DFT results

NaLiMo2O4 (C2/m), -0.8% biaxial strain in the (100) plane / DFT (PBEsol) / calculated Eg: 0.00 eV
ordered CdS0.75Se0.25 (#25) / DFT (PBE) (remark: without LO-TO splitting) / highest optical phonon frequency at Γ: 272 cm-1
ScGe2SbTe5 (#156) / HSE06 hybrid DFT / calculated min. direct gap: 0.660 eV
beta-indium monoselenide (#194), +1.5% biaxial strain in the (0001) plane, other dimensions held / HSE06@PBE / calculated Eg: 0.75 eV; vs experiment: unstrained InSe (P63/mmc): band gap 1.34 eV (single crystal, 17 K, optical absorption edge)
Sr2HfTiO6 (#38), -1% uniaxial strain along [010] / DFT (PBE) (remark: doubtful: the k-points may have missed a band edge, or a crossing of bands) / effective mass of electrons: 2.20 m_e
GeSi6C7 (I-4m2), -3% biaxial strain in the (100) plane, other dimensions held / DFT (PBE) / mean nearest-neighbour distance: 1.858 Å / shortest Ge–neighbor distance in the first coordination shell: 1.920 Å / largest Ge–ligand distance in the first coordination shell: 1.935 Å
B2 rubidium iodide, +1% biaxial strain in the (001) plane / r2SCAN meta-GGA (remark: without LO-TO splitting) / highest optical phonon frequency at Γ: 61 cm-1; vs experiment: RbI (Fm-3m): highest zone-centre phonon 76 cm⁻¹ (film, far-infrared transmission)
D022 MoAl3, +1.6% uniaxial strain along [110], other dimensions held / r2SCAN meta-GGA / density of states N(E) averaged over approximately EF ± 0.2 eV: 0.702 states/eV per atom / mean magnitude of the group velocity on the Fermi surface: 3.419 10⁵ m/s / E_strained − E_unstrained: 3.746 meV per atom / σ (uniaxial, tension positive): 4.992 GPa
Cs2Pb2Cl3Br3 (#115), at 4 GPa / r2SCAN meta-GGA / effective mass of electrons: 0.20 m_e
HInO2 (#31), at 10 GPa / DFT (PBE) (remark: doubtful) / cell parameter along the c axis: 5.245 Å; vs experiment: HInO2 (Pmn21): a = 3.27, b = 4.56, c = 5.26 Å (diffraction, on the paper's own axes)
ordered Ga0.5Al0.5N (#115) / DFT (PBEsol) / bulk modulus B: 195 GPa
Ba2Sb2O5 (#14), +1% biaxial strain in the (001) plane / DFT (PBE) / calculated min. direct gap: 1.832 eV
La2FeScO6 (#148), +3% uniaxial strain along [0001] / PET-OMat-S (machine-learned potential) / E_strained − E_unstrained: 6.870 meV per atom / σ (uniaxial, tension positive): 5.480 GPa
Zr3Si3N8 (#146) / mBJ / mh* (harmonic average over directions): 1.960 m_e
fcc cobalt / DFT-LDA / density of states N(E) averaged over approximately EF ± 0.2 eV: 1.210 states/eV per atom / mean magnitude of the group velocity on the Fermi surface: 3.582 10⁵ m/s / spin polarization P close to the Fermi level: -73.53 % / maximum local spin moment: 1.655 Bohr magnetons; vs experiment: Co (cubic close-packed (fcc), nanocrystalline, Fm-3m): ordered moment 1.8 μB (film, 21.6 nm, for Co, 300 K, SQUID magnetometry)
spinel silicon nitride, +5.4% shear strain between [001] and [110] / DFT (PBE) / mean nearest-neighbour distance: 1.811 Å / shortest N–neighbor distance in the first coordination shell: 1.753 Å / largest N–ligand distance in the first coordination shell: 1.897 Å
InCuNiSn (#216) / DFT-LDA / density of states N(E) averaged over approximately EF ± 0.2 eV: 0.497 states/eV per atom / mean magnitude of the group velocity on the Fermi surface: 7.235 10⁵ m/s
cubic perovskite potassium tin iodide, at 8 GPa / TASK / calculated Eg: 0.00 eV
ordered In0.5Ga0.5N (#156), -4.5% uniaxial strain along [1-100] / MACE-MPA-0 (machine-learned potential) / frequency of the lowest Γ-point optical mode (negative values denote imaginary frequencies): 100.6 cm-1
copper gallium oxide (CuGaO2) (#36), +1.6% uniaxial strain along [001] / rev-vdW-DF2 / largest Ga–ligand distance in the first coordination shell: 1.986 Å / mean strain normal to the load axis: -0.427 %
Cd2Hg2ZnS5 (#44) / PET-OMat-S (machine-learned potential) / volume per atom: 25.2 Å³/atom
LiZn2O3 (#15), -1.6% uniaxial strain along [010] / r2SCAN+D3(BJ) (remark: doubtful) / density of states N(E) averaged over approximately EF ± 0.4 eV: 0.544 states/eV per atom
B13Si2 (#166) / DFT (PBE) / volume per atom: 9.0 Å³/atom
SrFe2As2 (I4/mmm) / DFT (PBEsol) (remark: doubtful) / volume per atom: 17.5 Å³/atom; vs experiment: volume 19.04 Å³/atom (diffraction)
CSi5 (#156) / GFN1-xTB (tight binding) / bulk modulus B: 92 GPa
alpha-tin / DFT (PBE) / VRH Poisson's ratio: 0.261 / Vickers hardness (empirical model): 3.070 GPa / polycrystalline longitudinal sound velocity: 3.429 km s⁻¹ / transverse wave speed cT in a polycrystalline solid: 1.950 km s⁻¹ / Debye temperature ΘD from the average sound velocity: 193.9 K; vs experiment: Debye temperature 210 K (gray, calorimetric, low-temperature limit); Sn (I41/amd): Poisson's ratio 0.36, Vickers hardness 0.05 GPa, transverse speed of sound 1.67 km/s (polycrystal, 295 K); Sn (phase not stated): longitudinal speed of sound 3.32 km/s (bulk (plate) velocity)
FePtNi2 (#10) / EAM (force field) / bulk modulus B: 180 GPa
CuH4VO4 (#2) / LDA+U / maximum local spin moment: 1.886 Bohr magnetons
CdCuO2 (P4mm), on the lattice of CdSnO2 / vdW-DF-C09 / mean magnitude of the group velocity on the Fermi surface: 4.674 10⁵ m/s
iron palladium (FePd) (#221) / SevenNet-0 (machine-learned potential) (remark: not the ground state) / volume per atom: 14.2 Å³/atom
NbRu (#123), at 3 GPa / DFT (PBE) / density of states N(E) averaged over approximately EF ± 0.2 eV: 1.185 states/eV per atom / mean magnitude of the group velocity on the Fermi surface: 4.558 10⁵ m/s
SnSSe, two-dimensional structure, +1.2% uniaxial strain along a shortest lattice vector / DFT (PBEsol) / effective mass of electrons: 0.33 m_e